Computed values

HSE12 gives AgIr2Cu21 (space group P2/m, #10) a density of states within about 0.4 eV of the Fermi energy of 0.276 states/eV per atom.
HSE06 gives MoSi7C8 (space group P3m1, #156) a density of states within about 0.4 eV of the Fermi energy of 0.077 states/eV per atom.
r²SCAN+rVV10 gives IrO2 (space group Pa-3) a density of states within about 0.4 eV of the Fermi energy of 0.620 states/eV per atom.
HSE06 gives manganese mononitride (space group I4/mmm, #139) a density of states within about 0.4 eV of the Fermi energy of 0.183 states/eV per atom and a maximum spin magnetic moment on a single atom of 3.740 μ_B. Experimentally, MnN (θ, tetragonally distorted rocksalt, I4/mmm) has an ordered moment of 3.3 μB (for Mn, 298 K, neutron powder diffraction).
r2SCAN gives ZrTaTi2V2Ru2 (space group P-4m2) a density of states within about 0.4 eV of the Fermi energy of 0.737 states/eV per atom and a maximum spin magnetic moment on a single atom of 2.023 μ_B.
r²SCAN+SOC predicts that wolframite-type iron tungstate (+2.25% biaxial strain in the (001) plane) has a density of states within about 0.4 eV of the Fermi energy of 0.388 states/eV per atom, a maximum spin magnetic moment on a single atom of 3.701 μ_B and a max. abs. orbital moment on a single atom of 0.073 μ_B. As measured, FeWO4 (P2/c) has an ordered moment of 4.75 μB (for Fe, at 30 K, by neutron diffraction, on a powder).
rev-vdW-DF2 predicts that NbP6O12 (space group R-3, #148) (+2.4% biaxial strain in the (0001) plane, other dimensions held) has a density of states within about 0.4 eV of the Fermi energy of 0.286 states/eV per atom, an energy relative to the unstrained structure of 1.070 meV atom⁻¹ and an average in-plane normal stress (+ tensile, − compressive) of 0.763 GPa.
TASK gives Fe4GaAl5 (space group P4/mmm, #123) (spins alternating (110) planes) a density of states within about 0.4 eV of the Fermi energy of 0.529 states/eV per atom and a maximum spin magnetic moment on a single atom of 2.176 μ_B.
r2SCAN predicts that Sn2AsTeSe3 (space group C2, #5) has a density of states within about 0.4 eV of the Fermi energy of 0.309 states/eV per atom.
HSE06 gives VTaS4 (space group P-1) (remark: doubtful: the average over energy may be far from the value at the Fermi level itself, and can even change the other way) a density of states within about 0.4 eV of the Fermi energy of 0.364 states/eV per atom.
TASK predicts that La4BiAs2Te (space group Imma, #74) has a density of states within about 0.4 eV of the Fermi energy of 0.297 states/eV per atom.
MS0 gives Mn2Pd12BiSb (space group I4/mmm, #139) (no spin) a density of states within about 0.4 eV of the Fermi energy of 1.003 states/eV per atom.